Calculated properties

r²SCAN run on NaCoV2O6 (sodium cobalt vanadium oxide) (#12) finished: net spin moment = 0.2 Bohr magnetons per atom
LDA run on Ti-Mn-Fe compound Ti2MnFe (#123) finished: net spin moment = 0.1 Bohr magnetons per atom
PBE+U run on PbCrGeO5 (#15) finished: net spin moment = 0.2 Bohr magnetons per atom
r²SCAN run on Fe-Au-Ni compound Fe3AuNi8 (#47) (remark: doubtful) finished: net spin moment = 1.3 Bohr magnetons per atom
PBE+U run on Gd2Fe15Pt2B3 (gadolinium iron platinum boride) (#166) finished: net spin moment = 0.7 Bohr magnetons per atom
PBE run on BaSrRu2O6 (barium strontium ruthenium oxide) (#38), uniaxial [100] strain of +3% finished: net spin moment = 0.0 Bohr magnetons per atom
PBE+U run on Gd-Co-Sn compound Gd12Co6Sn (#204) finished: net spin moment = 4.5 Bohr magnetons per atom
optB88-vdW run on cobalt monoaluminide (#166), R-3m-type ordering finished: net spin moment = 0.3 Bohr magnetons per atom
PBEsol run on antiperovskite Mn3PdN (Pm-3m), spins alternating (111) planes finished: net spin moment = 0.0 Bohr magnetons per atom
PBE run on Nb-V-Pd-Ni compound Nb2VPd7Ni2 (#59) finished: net spin moment = 0.0 Bohr magnetons per atom
r²SCANh run on SrFe2HfO6 (strontium iron hafnium oxide) (#146) finished: net spin moment = 0.0 Bohr magnetons per atom
LDA run on CdMnSe2 (Pm), +3% biaxial strain in the (100) plane finished: net spin moment = 0.0 Bohr magnetons per atom
PBE run on Co-Fe-Al compound Co2FeAl (#63) finished: net spin moment = 1.2 Bohr magnetons per atom [expt.: Co2FeAl (Fm-3m): saturation moment per atom 1.175 μB (polycrystal, 10 K, M-H loop)]
PBEsol run on MnZnSe2 (manganese zinc selenide) (#164) finished: net spin moment = 1.2 Bohr magnetons per atom
PBE run on MnCdZn2O4 (manganese cadmium zinc oxide) (#156), at the lattice parameters of MgCdZn2O4 finished: net spin moment = 0.6 Bohr magnetons per atom
PBE run on Co5Cu3 (P-6m2), on the lattice of Co5Pd3 finished: net spin moment = 1.1 Bohr magnetons per atom
PBEsol run on vanadium(IV) oxide (#139), biaxial ε_∥ = +0.5%, (100) plane finished: net spin moment = 0.3 Bohr magnetons per atom
PBE+U run on K2FeV2O7 (potassium iron vanadium oxide) (#113) finished: net spin moment = 0.3 Bohr magnetons per atom
PBE run on Cd2Mn2SeTe3 (#156), under uniaxial strain of +1.5% in the [1-100] direction, other dimensions fixed finished: net spin moment = 1.2 Bohr magnetons per atom
vdW-DF-C09 run on KBiRu2O6 (potassium bismuth ruthenium oxide) (#44), uniaxial [001] strain of -4.5% finished: net spin moment = 0.3 Bohr magnetons per atom
PBE run on copper monoxide (#186) (remark: doubtful) finished: net spin moment = 0.1 Bohr magnetons per atom
PBEsol run on CoPd (R-3m) finished: net spin moment = 1.1 Bohr magnetons per atom [expt.: CoPd (Fm-3m): saturation moment per atom 1.16 μB (extrapolated to 0 K and infinite field, magnetic induction)]
PBEsol run on AlInMnNi (P4/mmm), +1% biaxial strain in the (001) plane finished: net spin moment = 0.6 Bohr magnetons per atom
r²SCAN run on Li3Ni2O2F3 (#139) finished: net spin moment = 0.0 Bohr magnetons per atom
PBE+U run on Na4V5O12 (sodium vanadium oxide) (#147) finished: net spin moment = 0.2 Bohr magnetons per atom
LAK run on barium nickel tetrafluoride (#36), uniaxial [100] strain of -1.5% finished: net spin moment = 0.3 Bohr magnetons per atom
PBE run on ScFe6Ge6 (scandium iron germanide) (#191), under +1.5% shear between [1-100] and [11-20] finished: net spin moment = 0.8 Bohr magnetons per atom
PBEsol run on manganic oxide (#167), FM finished: net spin moment = 0.8 Bohr magnetons per atom
PBEsol run on La2Co2O3Se2 (#139), FM finished: net spin moment = 0.6 Bohr magnetons per atom
LDA (VWN) run on EuAg3Au2 (Cmmm) finished: net spin moment = 1.2 Bohr magnetons per atom
LDA run on Cr4AlPbC2 (chromium aluminum lead carbide) (#187) finished: net spin moment = 0.3 Bohr magnetons per atom
PBEsol run on Fe-Ni-Bi compound FeNiBi2 (#65), under uniaxial strain of +2.4% in the [100] direction, other dimensions fixed finished: net spin moment = 0.6 Bohr magnetons per atom